zinc-blende copper(I) chloride, (110) face, 16.8 Å slab; r2SCAN (remark: doubtful: the cells may differ in a second way, such as a distortion that only some of them made, so their differences needn't come from the stated change); theoretical lowest direct bandgap: 1.691 eV; vs experimental value: bulk CuCl (F-43m): band gap 3.4 eV
CdZn<sub>3</sub>O<sub>4</sub> [#156], (11-20) face, 8.4 Å slab; PBEsol+D3; theoretical lowest direct bandgap: 1.068 eV; vs experimental value: CdZn3O4 (alloy, P63mc): band gap 2.46 eV (film, near-band-edge luminescence)
ZnPS<sub>3</sub> [#12], atomically thin sheet, 1 layer thick; HSE06@PBE; theoretical lowest direct bandgap: 3.679 eV
HfZrS<sub>2</sub>Se<sub>2</sub> [#12], atomically thin sheet, 2-layer; GLLB-SC; theoretical lowest direct bandgap: 1.183 eV
rutile TiO2 [P42/mnm], (100) surface, 13.8 Å film; PBEsol; theoretical lowest direct bandgap: 2.155 eV; vs experimental value: bulk TiO2 (rutile, P42/mnm): smallest direct gap 3.2 eV
GaAlN<sub>2</sub> [#156], (11-20) face, 6.3 Å slab; HSE06@PBE; theoretical lowest direct bandgap: 3.552 eV
alpha-lead(II) oxide, atomically thin sheet, 3-layer; LDA; theoretical lowest direct bandgap: 1.965 eV; vs experimental value: bulk PbO (P4/nmm): smallest direct gap 2.84 eV (300 K, optical absorption)
GeBiSbTe4 [Pm]; PBE; theoretical lowest direct bandgap: 0.326 eV; vs experimental value: GeBiSbTe4 (trigonal, R-3m): band gap 0.2 eV
cadmium antimonide [#61], (001) face, 17.1 Å slab; PBEsol; theoretical lowest direct bandgap: 0.490 eV
disilicon dinitride oxide, (110)-oriented film, ~9 Å thick; HSE06@PBE; theoretical lowest direct bandgap: 5.372 eV
Ga<sub>2</sub>AsP [#8], (010) face, 17.6 Å slab; HSE06@PBE; theoretical lowest direct bandgap: 2.067 eV; vs experimental value: GaP0.5As0.5 (alloy, F-43m): smallest direct gap 2.04 eV (polycrystal, 1e+17 carriers per cm³, 300 K, electroreflectance)
Bi<sub>2</sub>Sb<sub>4</sub>Se<sub>6</sub>Te<sub>3</sub> [#12], atomically thin sheet, 1 layer thick; r2SCAN; theoretical lowest direct bandgap: 1.162 eV